Simulation summary

simple cubic tin, P = 1 GPa
functional: PBE
atomic volume: 28.9 Å³ per atom
observed: Sn (I41/amd) at ambient pressure: volume = 27.05 Å³/atom (diffraction)

tungsten disulfide (WS2) (P63/mmc, #194), (0001) biaxial strain, ε = +3%
functional: PBE+D3(BJ)
atomic volume: 18.3 Å³ per atom
observed: unstrained WS2 (P63/mmc): volume = 17.68 Å³/atom (diffraction)

TaVO5 (I4mm, #107), P = 4 GPa
functional: PET-MAD-S 1.6+D3(BJ) (machine-learned potential)
atomic volume: 16.4 Å³ per atom
observed: TaVO5 (Pnma) at ambient pressure: volume = 16.19 Å³/atom (diffraction)

manganese sulfide (MnS) (P63/mmc, #194), P = 15 GPa
functional: PBE
atomic volume: 12.2 Å³ per atom
observed: MnS (F-43m) at ambient pressure: volume = 21.95 Å³/atom (diffraction)

W5Mo2N7 (P-6m2, #187), P = 4 GPa
functional: PBEsol
atomic volume: 10.0 Å³ per atom

MnP-type nickel monosilicide (Pnma, #62), (001) biaxial strain, ε = -2%
functional: PET-OMat-S (machine-learned potential)
atomic volume: 11.9 Å³ per atom
observed: unstrained NiSi (Pnma): volume = 12.09 Å³/atom (diffraction)

alpha-tin monoxide
functional: rVV10
atomic volume: 18.7 Å³ per atom
observed: volume = 18.13 Å³/atom (296 K, diffraction)

Sr4Mn3F14 (P-62m, #189)
functional: PBE+U
atomic volume: 14.5 Å³ per atom

Ti5Se4 (I4/m), -1.5% biaxial strain in the (001) plane
functional: PET-MAD-S 1.6 (machine-learned potential)
atomic volume: 17.8 Å³ per atom

CuBS2 (I-42d, #122), (001) biaxial strain, ε = +1.2%
functional: PBEsol
atomic volume: 13.9 Å³ per atom

2H-gold, (11-20) biaxial strain, ε = +0.8%
functional: PET-OMat-S (machine-learned potential)
atomic volume: 18.0 Å³ per atom
observed: unstrained Au (P63/mmc): volume = 17.77 Å³/atom (diffraction)

cobalt(II) telluride (CoTe) (P63/mmc, #194)
functional: PBEsol
atomic volume: 16.7 Å³ per atom

YIn2GaO6 (R3, #146), under uniaxial strain of -2% in the [1-100] direction
functional: PBE
atomic volume: 12.6 Å³ per atom

CrVBi2 (P-3m1, #164), (0001) biaxial strain, ε = +0.8%
functional: SevenNet-0 (machine-learned potential)
remark: doubtful: it relaxed to a cell whose proportions differ from the given one's by over 8%
atomic volume: 23.2 Å³ per atom

Ti3NiSi4 (Pm, #6), (100) biaxial strain, ε = -3%
functional: MACE-MPA-0 (machine-learned potential)
atomic volume: 13.6 Å³ per atom

zirconium nitride (ZrN) (P63/mmc, #194)
functional: PET-OMat-S (machine-learned potential)
atomic volume: 12.2 Å³ per atom
observed: ZrN (Fm-3m): volume = 11.99 Å³/atom (diffraction)

PbZrO3 (P4mm)
functional: rev-vdW-DF2
atomic volume: 14.7 Å³ per atom
observed: PbZrO3 (Pbam): volume = 14.25 Å³/atom (300 K, diffraction)

ordered Ru2Si0.25Ge0.75 (P-6m2, #187)
functional: SevenNet-0 (machine-learned potential)
atomic volume: 14.1 Å³ per atom

Zn3InGaO6 (R3m, #160)
functional: r2SCAN
atomic volume: 11.7 Å³ per atom

open-framework silicon (Si24)
functional: EDIP (force field)
atomic volume: 22.3 Å³ per atom
observed: Si (Fd-3m): volume = 20.02 Å³/atom (300 K, diffraction)

YSc2AlN4 (I4/mmm, #139)
functional: PET-OMat-S (machine-learned potential)
atomic volume: 11.8 Å³ per atom

TaNbC (P3m1, #156), under uniaxial strain of +1.5% in the [0001] direction
functional: PBE
atomic volume: 14.2 Å³ per atom

rhombohedral barium titanate
functional: optB86b-vdW+U
remark: doubtful
atomic volume: 13.1 Å³ per atom
observed: volume = 12.83 Å³/atom (diffraction)

half-Heusler magnesium silver antimonide
functional: MACE-MPA-0 (machine-learned potential)
atomic volume: 23.8 Å³ per atom
observed: MgAgSb (I-4c2): volume = 22.27 Å³/atom (diffraction)